Simulation summary

Sc4GaB2N7 (Cm) / GGA-PBE / ρ_calc 3.747 g/cm^3 / average nearest-neighbor distance ⟨d_NN⟩ 1.818 Å / cell length a 14.33 Å / b 2.953 Å / c 8.415 Å / β (conventional cell) 113.2 °
cesium aluminate (CsAlO2) (Fd-3m, No. 227), biaxially strained by +1% in the (001) plane / PET-OMat-S (machine-learned potential) / volume per atom 17.4 Å3/atom; vs measured: unstrained CsAlO2 (Fd-3m): volume 16.60 Å³/atom (diffraction)
CdZn3S2Se2 (R3m, No. 160), biaxially strained by +2.4% in the (11-20) plane / r2SCAN+D3(BJ) / volume per atom 22.8 Å3/atom
LiNa2SbI6 (P4/m, No. 83) / HSE06@PBE / calculated minimum vertical band gap 0.622 eV
stannite Cu2HgGeS4 (I-42m), +2.25% uniaxial strain along [110] / SevenNet-0+D3(BJ) (machine-learned potential) / volume per atom 19.7 Å3/atom; vs measured: unstrained Cu2HgGeS4 (I-42m): volume 19.84 Å³/atom (diffraction)
WC-type tungsten mononitride / WC / electronic DOS in a window of about ±0.2 eV centered on the Fermi energy 0.494 states/eV per atom / average Fermi velocity 7.257 10⁵ m/s
RbKCuBr4 (I-4m2) / PET-OMat-S (machine-learned potential) / lowest zone-center optical phonon frequency (negative if imaginary) -27.70 cm⁻¹
Cd2ZnI6 (P-3m1, No. 164) / PET-OMAD-S+D3(BJ) (machine-learned potential) / volume per atom 31.1 Å3/atom